According to vdW-DF3-opt1, ordered Hg0.5Mg0.5Se [Pmc2_1] ((001) in-plane biaxial strain of +1.2%) has a calculated bandgap energy of 0.6 eV.
At the HSE12s level, Zr2CuZn [P4/mmm] shows a calculated bandgap energy of 0.0 eV.
According to PET-OMat-S (machine-learned potential), MnPt5 [Cmmm] has a lowest zone-center optical phonon frequency (negative if imaginary) of 88.85 cm-1.
According to hybrid DFT (HSE06), FrCs3Br4 [Cmmm] (-0.75% biaxial strain in the (010) plane) has a calculated minimum direct band gap of 5.357 eV.
According to SevenNet-l3i5 (machine-learned potential), strontium orthogermanate [Ama2] ((010) in-plane biaxial strain of -3%) has a cell volume per atom of 16 A^3/atom.
At the PBEsol+DMFT level, TaWMo2N4 [Amm2] shows a calculated bandgap energy of 0.0 eV.
According to DFT-PBEsol, Ca3HgF8 [Pm-3m] has an E_f of -3.3 eV atom⁻¹.
At the GW (G0W0@HSE06) level, sodium tetrachloroindate [I-4] shows a calculated minimum direct band gap of 7.271 eV.
At the HISS level, SrMn2Sb2 [P-3m1] (remark: not the ground state; doubtful: it relaxed to a cell whose proportions differ from the given one's by over 8%) shows a cell volume per atom of 30 A^3/atom.
According to DFT (r2SCAN), Tl2PBi [I-42d] (in the In2PBi lattice) has an average DOS within approximately ±0.2 eV of the Fermi level of 0.062 states/eV per atom.
At the DFT (r2SCAN) level, Y2CN2O2 [P-3m1] shows a mass density of 4.260 g cm⁻³, a mean nearest-neighbor separation of 1.797 Å, a lattice parameter along the a axis of 3.708 Å, a c-axis length of 8.180 Å and a ⟨dNN⟩ (Y site, 7-fold coordination) of 2.381 Å.
At the DFT-PBEsol level, α-quartz GeO2 [P3121] (+4.5% shear strain between [1-100] and [11-20]) (remark: without LO-TO splitting) shows a highest optical phonon frequency at Γ of 904 cm-1. Experiment gives unstrained GeO2 (P3121) a highest zone-centre phonon of 960 cm⁻¹ (Raman).
At the MACE-MPA-0 (machine-learned potential) level, Au2ZnSiSe4 [I-4] (remark: without LO-TO splitting) shows a highest optical phonon frequency at Γ of 340 cm-1.
At the DFT (r2SCAN) level, LiHf2Ti [P4/mmm] shows an E_f of 0.2 eV atom⁻¹.
According to DFT (r2SCAN), CdSnAsSb [R3m] (under uniaxial strain of +3% in the [0001] direction) has an average DOS within approximately ±0.2 eV of the Fermi level of 0.045 states/eV per atom, a strain-induced change in total energy of 5.610 meV atom⁻¹ and a uniaxial stress (+ tensile, − compressive) of 1.827 GPa.
At the DFT-PBEsol level, Zr2TiN [P63/mmc] shows a bulk modulus B of 141 GPa.
At the DFT-PBEsol level, rhombohedral BaTiO3 [R3m] (+1.5% uniaxial strain along [11-20]) shows a cell volume per atom of 13 A^3/atom. Experimentally, unstrained BaTiO3 (R3m) has a volume of 12.84 Å³/atom (diffraction).
At the hybrid DFT (HSE06) level, Bi2InTe2Se2Cl [Cm] shows a calculated bandgap energy of 1.0 eV.
At the PET-OMAD-S (machine-learned potential) level, SnPbGe2 [Pmc2_1] ((001) in-plane biaxial strain of -0.8%) shows a strain-induced change in total energy of 1.040 meV atom⁻¹ and a mean in-plane normal stress in the tension-positive convention of -0.697 GPa.
According to HISS, Cu2InAlSe4 [I-4] has a cell volume per atom of 23 A^3/atom.
According to vdW-DF2, MgSn2 [R-3m] has a cell volume per atom of 32 A^3/atom.
At the DFT-PBEsol level, TaZn5 [P-62m] shows a cell volume per atom of 14 A^3/atom.
According to hybrid DFT (HSE06), NbPt [P4/mmm] (remark: without LO-TO splitting) has a highest optical phonon frequency at Γ of 192 cm-1.
At the hybrid DFT (HSE06) level, SrMgAg2In2 [P-3m1] (shear strain of +4.5% between the [1-100] and [0001] directions) shows a calculated bandgap energy of 0.0 eV.